Computed values

[PBE] ordered Sn0.25Si0.75 (P3m1), (0001) in-plane biaxial strain of -1.6%: volume = 23.3 Å³/atom
[r²SCAN] CsSnIBr2 (P4/mmm), -1% uniaxial strain along [110]: volume = 42.6 Å³/atom
[PBE] CoAg2Al5 (P-3m1): volume = 15.7 Å³/atom
[MACE-MPA-0 (machine-learned potential)] ordered NbAs0.125P0.875 (C2), +1.5% axial strain in the [100] direction: volume = 15.9 Å³/atom
[PBEsol] IrMoO5 (Amm2), (001) in-plane biaxial strain of -2.4%: volume = 12.4 Å³/atom
[PBEsol] Cd3SeTe2 (P3m1), P3m1 ordering, 17% unlike pairs: volume = 31.9 Å³/atom
[PBEsol] ordered Si0.5Sn0.5 (Pmma), (001) in-plane biaxial strain of -2.4%: volume = 25.9 Å³/atom
[r²SCAN] TiSi (Cmmm), (010) in-plane biaxial strain of -1.6%: volume = 14.3 Å³/atom
[PBE+D3] cubic CdF2, (111) in-plane biaxial strain of +0.8%: volume = 13.7 Å³/atom; vs expt.: unstrained CdF2 (Fm-3m): volume = 13.03 Å³/atom (diffraction)
[SevenNet-0 (machine-learned potential)] Fe4N (Pm-3m): volume = 10.0 Å³/atom; vs expt.: Fe4N (P-43m): volume = 10.89 Å³/atom (diffraction)
[r²SCAN] Mg5ZnO6 (P31m): volume = 11.8 Å³/atom
[LDA] CdCl2 (R-3m), +1% biaxial strain in the (0001) plane: volume = 23.6 Å³/atom; vs expt.: unstrained CdCl2 (R-3m): volume = 24.94 Å³/atom (diffraction)
[PET-OMAD-S (machine-learned potential)] HfZr2TaSi4 (Pmmm): volume = 16.9 Å³/atom
[PBE+U] Gd2NCl2I (Pbcn): volume = 28.2 Å³/atom
[r²SCAN] HfTa4C5 (Immm), +1% axial strain in the [001] direction: volume = 11.4 Å³/atom
[GFN1-xTB (tight binding)] B4NPAs2 (Pmm2): volume = 14.4 Å³/atom